Calculations on the aluminum chromium oxide AlCrO4 [Cmmm] with r²SCAN+U yield a Re ε_r at 633 nm wavelength of 0.11 and an imaginary part of the relative permittivity at 633 nm of 5.5.
Calculations on the zirconium titanium boride ZrTi2B6 [P6/mmm] with r²SCAN yield a magnitude of e²qQ/h at the Ti site of 14.9 MHz, a highest Ti NQR frequency of 3.19 MHz, an electric field gradient V_zz at B of -0.37 ×10²¹ V/m², an EFG asymmetry (B) of 0.43, a magnitude of e²qQ/h at the B site of 0.367 MHz and a highest B NQR frequency of 0.189 MHz.
Calculations on intermetallic Cu5GaAl2 [I4/mmm] with r²SCAN yield an intensity reflection coefficient at 450 nm of 60 %, an intensity reflection coefficient at 550 nm of 61 %, an intensity reflection coefficient at 633 nm of 63 % and an intensity reflection coefficient at 650 nm of 63 %.
Calculations on LiFeAs [P4/nmm] with r²SCAN yield a Drude plasma frequency of 0.78 eV, a root mean square (RMS) electron velocity on the Fermi surface of 2.14 ×10⁵ m/s, a ρ_0 × λ of 183 ×10⁻¹⁶ Ω m², a ħω_p,min of 0.59 eV, a ħω_p (max) of 0.86 eV and a product of bulk resistivity and mean free path (ρ_0λ) along the optimal axis of 145 ×10⁻¹⁶ Ω m². When it is measured, the plasma energy is 1.02 eV (single crystal, in the basal plane, reflectivity).
With r²SCAN, we obtain for HfMnCo4 [F-43m] a volume per atom of 12.8 Å3/atom.
With r²SCAN shifted to the HSE06 gap, we obtain for chalcopyrite MgSnP2 a n_o(589 nm) of 3.24 and a RI at 589 nm (along c) of 3.36.
With r²SCAN, we obtain for Ti2Pd2Cu2InGa [P-4m2] an In 5s orbital occupancy per atom of 1.2, a mean energy of the filled indium 5s states measured from the Fermi level of -6.62 eV, an In 5p orbital occupancy per atom of 2.8, a mean energy of the filled indium 5p states measured from the Fermi level of -3.17 eV, a Ga 4s orbital occupancy per atom of 1.2 and a mean energy of the filled gallium 4s states measured from the Fermi level of -7.28 eV.
Calculations on the barium gallium protactinium oxide BaGaPaO5 [C2/c] with r²SCAN yield a mean net atomic charge of Ba from Bader analysis of 1.63 e, a mean net atomic charge of Ga from Bader analysis of 1.92 e, a mean net atomic charge of Pa from Bader analysis of 2.98 e and a mean net atomic charge of O from Bader analysis of -1.31 e.